We ran r2SCAN+rVV10 and r2SCAN on NiP$_2$Se$_6$ [C2, No. 5] and found that its average high-frequency dielectric constant ε$_∞$ is 16.42.
When ClLi$_6$O$_5$P [F-43m, No. 216] is calculated with r2SCAN, the average high-frequency dielectric constant ε$_∞$ is 2.59.
We ran r2SCAN+rVV10 and r2SCAN on Cd2Sn2SbP3 [C2] and found that its average high-frequency dielectric constant ε$_∞$ is 12.47.
When Cu$_2$HgS$_2$SiTe$_2$ [C2, No. 5] is calculated with r2SCAN, the average high-frequency dielectric constant ε$_∞$ is 10.91.
We ran r2SCAN on LaGaO3 [I4/mcm] and found that its average high-frequency dielectric constant ε$_∞$ is 4.67.
When WO3 [P4/nmm] is calculated with r2SCAN, the average high-frequency dielectric constant ε$_∞$ is 5.82. As measured, WO3 (P21/c) has an electronic permittivity of 5 (300 K).
When Ag$_2$SiSnTe$_4$ [Fmm2, No. 42] is calculated with r2SCAN+rVV10 and r2SCAN, the average high-frequency dielectric constant ε$_∞$ is 12.91.
We ran r2SCAN on HfTiO4 [P-1] and found that its average high-frequency dielectric constant ε$_∞$ is 5.30, its average static dielectric constant is 23.7, its mean polar phonon frequency is 82 meV and its mean phonon frequency is 48 meV. In experiments on HfTiO4 (alloy, Pbcn), the static permittivity is 33 (293 K, dielectric measurement at 1 kHz).
When langasite-type Ge$_2$La$_3$O$_{14}$SbZn$_3$ is calculated with r2SCAN, the average high-frequency dielectric constant ε$_∞$ is 3.73.
When C$_{12}$H$_8$CdN$_2$O$_4$S [P-42$_1$m, No. 113] is calculated with r2SCAN+rVV10 and r2SCAN, the average high-frequency dielectric constant ε$_∞$ is 2.88.
When NiSi$_{64}$ [P-43m, No. 215] is calculated with r2SCAN, the average high-frequency dielectric constant ε$_∞$ is 12.47.
When M'-yttrium orthotantalate is calculated with r2SCAN, the average high-frequency dielectric constant ε$_∞$ is 4.30, the average static dielectric constant is 15.6, the mean polar phonon frequency is 74 meV and the mean phonon frequency is 46 meV.
When Au$_3$Bi$_4$La$_3$ [I-43d, No. 220] is calculated with r2SCAN+rVV10 and r2SCAN, the average high-frequency dielectric constant ε$_∞$ is 28.42.
We ran r2SCAN on GaNbNi [F-43m, No. 216] and found that its average high-frequency dielectric constant ε$_∞$ is 28.98.
When Ba$_3$O$_{12}$SrTi$_4$ [I4mm, No. 107] is calculated with r2SCAN, the average high-frequency dielectric constant ε$_∞$ is 5.47.
We ran r2SCAN on Ca$_3$O$_4$Zn [P4/mmm, No. 123] and found that its average high-frequency dielectric constant ε$_∞$ is 3.91.
We ran r2SCAN on Ag3SbS4 [I-42m] and found that its average high-frequency dielectric constant ε$_∞$ is 8.63.
When BaSrSnSe4 [Ama2] is calculated with r2SCAN+rVV10 and r2SCAN, the average high-frequency dielectric constant ε$_∞$ is 5.43.
We ran r2SCAN on 9R perovskite barium metasilicate and found that its average high-frequency dielectric constant ε$_∞$ is 3.70, its average static dielectric constant is 21.0, its mean polar phonon frequency is 71 meV and its mean phonon frequency is 49 meV. As measured, BaSiO3 (P212121) has a static permittivity of 11.1 (polycrystal, 92.4% dense, Hakki-Coleman resonator).
When P$_2$PdSi$_3$ [P1, No. 1] is calculated with r2SCAN, the average high-frequency dielectric constant ε$_∞$ is 20.57.
We ran r2SCAN on ZrS$_3$ (zirconium trisulphide) [P2$_1$/m, No. 11] and found that its average high-frequency dielectric constant ε$_∞$ is 7.00, its average static dielectric constant is 10.1, its mean polar phonon frequency is 39 meV and its mean phonon frequency is 30 meV.
We ran r2SCAN+rVV10 and r2SCAN on AsBa$_2$InS$_5$ [Cmc2$_1$, No. 36] and found that its average high-frequency dielectric constant ε$_∞$ is 6.60.
When NaOH [P21/m] is calculated with r2SCAN+rVV10 and r2SCAN, the average high-frequency dielectric constant ε$_∞$ is 2.29.
We ran r2SCAN+rVV10 and r2SCAN on V2MoO8 [Cm] and found that its average high-frequency dielectric constant ε$_∞$ is 5.73.